At the optB86b-vdW level, HoPt3 (space group Pm-3m) shows a lattice constant a of 4.078 Å. When HoPt3 (Pm-3m) is measured, a = 4.058 Å (diffraction).
At the MS2 level, sulvanite-type copper niobium sulfide shows a volume of 20.4 Å³/atom. In the lab, it shows a volume of 20.80 Å³/atom (294 K, diffraction).
At the RPBE level, LiF (lithium fluoride) shows a volume of 9.0 Å³/atom. When it is measured, the volume is 8.17 Å³/atom (diffraction).
According to rVV10, GdRh₂ (space group Fd-3m) has a formation energy of -0.72 eV/atom. Experimentally, it has a formation enthalpy of -196.2 kJ/mol (powder, direct synthesis calorimetry).
According to PBE+D3, chalcopyrite lithium gallium telluride has a formation energy of -0.58 eV/atom.
At the revPBE level, antiferroelectric orthorhombic lead hafnate (remark: of the electrons alone, at long wavelengths) shows a refractive index of 2.43 and a birefringence of 0.0553.
According to PBE0, Ca12Al14O33 (space group I-4) (remark: the highest of several in any direction) has a LO phonon at Γ of 935 cm⁻¹.
According to rev-vdW-DF2, Cs2In2(Te4O10)(TeO3)2 (space group P-1) has a formation energy of -1.37 eV/atom.
According to rVV10, NaCl-type potassium bromide has a volume of 35.2 Å³/atom. When KBr (Fm-3m) is measured, the volume is 35.94 Å³/atom (diffraction).
According to BEEF-vdW, rock-salt chromium mononitride (space group Fm-3m) (remark: without LO-TO splitting) has a highest zone-center phonon frequency of 519 cm-1. In the lab, CrN (Fm-3m) shows a highest zone-centre phonon of 403 cm⁻¹ (film, 300 K, far-infrared ellipsometry).
At the B3LYP level, orthorhombic yttrium orthoaluminate shows a computed band gap of 7.73 eV.
At the optB88-vdW level, CrB-type HfPt shows a formation energy of -1.17 eV/atom. Experiment gives it a formation enthalpy of -226 kJ/mol (experimental value quoted from Gachon et al.).
According to revTPSS, Cu₂O₅S₂Sc₂Sr₃ (space group I4/mmm) has a lattice constant a of 4.071 Å and a lattice constant c of 25.768 Å. In the lab, it shows a = 4.07, c = 26.02 Å (powder X-ray diffraction).
At the r²SCANh level, rhombohedral praseodymium aluminate (remark: 4f levels left out) shows a computed band gap of 5.31 eV.
According to r²SCANh, CoTiO3 (space group R-3) has a computed band gap of 2.92 eV. Experimentally, it has a band gap of 2.25 eV.
At the HSE06 hybrid DFT level, N₈Si₅Sr₂ (space group Pmn2₁) shows a formation energy of -1.27 eV/atom.
According to revPBE+D3, GaGd₄S₉Sb (space group Aea2) has a net magnetic moment of 0.00 μB/atom.
According to revPBE+D3, ZnWO₄ (zinc tungstate) (space group P2/c) (remark: of the electrons alone, at long wavelengths) has a refractive index of 2.29 and a birefringence of 0.168. As measured, it has a refractive index of 2.2.
At the revTPSS level, C15 Ir₂Y shows a volume of 17.6 Å³/atom. Measurements on Ir2Y (Fd-3m) find a volume of 17.75 Å³/atom (diffraction).
At the RPBE level, cubic Laves phase yttrium dialuminide shows an isotropic shear modulus of 58.7 GPa, an isotropic Young's modulus of 140 GPa, an isotropic Poisson's ratio of 0.194, an elastic constant C11 of 165 GPa, an elastic constant C12 of 32.0 GPa and an elastic constant C13 of 32.0 GPa. Experimentally, it has a C11 of 171 GPa.
At the r²SCAN+D4 level, CeCu₂Si₂ (space group I4/mmm) shows a volume of 16.2 Å³/atom. Experimentally, CeCu2Si2 (I4/mmm) has a volume of 16.59 Å³/atom (198 K, diffraction).
According to DFT (PBE), titanite-type CaSi2O5 (space group C2/c) has an isotropic shear modulus of 76.3 GPa, an isotropic Young's modulus of 198 GPa, an isotropic Poisson's ratio of 0.295, an elastic constant C11 of 238 GPa, an elastic constant C12 of 83.8 GPa and an elastic constant C13 of 84.5 GPa.
According to PBEsol+U, CdCl2-type nickel dichloride (space group R-3m) (remark: on the crystal relaxed again in that) has an electronic permittivity of 3.41.
At the BEEF-vdW level, Th3P4-type Nd₃Te₄ (remark: 4f levels left out) shows a computed band gap of 0.00 eV.